K2AgTaS4 [Fddd, #70]
functional: PBE
volume per atom: 29.2 Å³ per atom
lab value: volume 27.69 Å³/atom (diffraction)

gamma′-TaCo3, +3% biaxial strain parallel to (111)
functional: PBEsol
remark: doubtful
energy relative to the unstrained structure: 34.42 meV/atom

Ta5NbN6 [P-62m]
functional: SevenNet-l3i5 (machine-learned potential)
volume per atom: 11.6 Å³ per atom

Ca3P2 [P-3m1, #164], uniaxial [11-20] strain of +2%, laterally clamped
functional: LDA
electron band mass: 0.60 mₑ

ZnSnO2 [P4mm, #99]
functional: LDA+U
remark: doubtful
electron band mass: 0.34 mₑ

wurtzite InAs [P63mc, #186]
functional: CHGNet 0.3.0 (machine-learned potential)
volume per atom: 29.7 Å³ per atom
lab value: InAs (F-43m): volume 27.79 Å³/atom (diffraction)

Pt4GeV [P-6m2, #187], +1.2% biaxial strain parallel to (0001)
functional: PBEsol
density of states within about 0.2 eV of the Fermi energy: 0.891 states/eV per atom
spin polarisation of the electronic states near the Fermi level: 31.58 %
largest local spin magnetic moment μ_spin: 1.053 Bohr magnetons
energy relative to the unstrained structure: 5.087 meV/atom
average of the two in-plane principal stresses (tension taken as positive): 4.800 GPa

AlTaO4 [I41/a]
functional: PBE
ρ: 7.651 g/cm³
average nearest-neighbour interatomic distance: 1.834 angstrom
cell length a: 4.804 angstrom
cell length c: 10.23 angstrom
minimum pair distance r_min around Al sites: 1.797 angstrom
lab value: AlTaO4 (alumotantite, Pbcn): density 7.47 g/cm³

Na2CuClBr2 [P3m1, #156]
functional: PBE+D3(BJ)
ρ: 3.860 g/cm³
average nearest-neighbour interatomic distance: 2.742 angstrom
cell length a: 3.967 angstrom
cell length c: 9.621 angstrom
Na-site bond distance averaged over the first neighbor shell: 2.854 angstrom

MgCdZn2O4 [P3m1], +0.75% biaxial strain in the (0001) plane
functional: PBE0@PBE
calculated band gap Eg: 2.09 eV

SnVGe2 [P-4m2, #115]
functional: LDA
remark: doubtful
mean Fermi velocity ⟨vF⟩: 2.385 10⁵ m/s

CuPt-type GaAs0.5Sb0.5
functional: PET-OMat-S (machine-learned potential)
formation energy: -0.21 eV/atom

VNbC2 [R-3m, #166]
functional: LDA
volume per atom: 9.8 Å³ per atom

HfZrTi2Se8 [P3m1, #156]
functional: rev-vdW-DF2
formation energy: -1.24 eV/atom

PbSi5Ge6 [P3m1], +1% uniaxial strain along [0001]
functional: SevenNet-l3i5 (machine-learned potential)
energy relative to the unstrained structure: 0.520 meV/atom
σ (uniaxial, tension positive): 0.719 GPa

SnGeBi2Te5 [R3m, #160]
functional: optB88-vdW
volume per atom: 35.4 Å³ per atom

Sr2TiGeO6 [Fm-3m, #225]
functional: LDA
calculated lowest direct band-gap energy E_dir: 2.640 eV

Ag2ClBr [P3m1]
functional: PBEsol
volume per atom: 27.2 Å³ per atom

ordered Zr0.5Ti0.5Si [P-6m2, #187]
functional: r2SCAN
remark: doubtful: it includes the strain energy of another functional's geometry
formation energy: -0.71 eV/atom

Li6TeO6 [R-3, #148], +3.6% biaxial strain parallel to (0001)
functional: PBE
strain perpendicular to the (0001) plane: -2.908 %

PtPdSi [Amm2, #38], (001) biaxial strain, ε∥ = +1.6%, ε⊥ = 0
functional: PBEsol
density of states within about 0.2 eV of the Fermi energy: 0.226 states/eV per atom
energy relative to the unstrained structure: 9.914 meV/atom
average of the two in-plane principal stresses (tension taken as positive): 6.765 GPa

SrNb2O6 [P4/mmm], +0.75% biaxial strain in the (001) plane
functional: PBEsol
cell length a: 3.954 angstrom
cell length c: 7.921 angstrom
ρ: 4.954 g/cm³
average nearest-neighbour interatomic distance: 2.048 angstrom
shortest Sr–X distance (X in the first shell): 2.703 angstrom
distance from Sr to its farthest first-shell neighbor: 2.796 angstrom
lab value: unstrained SrNb2O6 (P21/c): density 5.174 g/cm³ (from XRD lattice parameters)

Nb2Cd3As4 [P-43m, #215]
functional: LDA
calculated band gap Eg: 0.00 eV

PtCo3Ge2Si2 [Pm, #6], external pressure of 3 GPa
functional: LDA
volume per atom: 12.5 Å³ per atom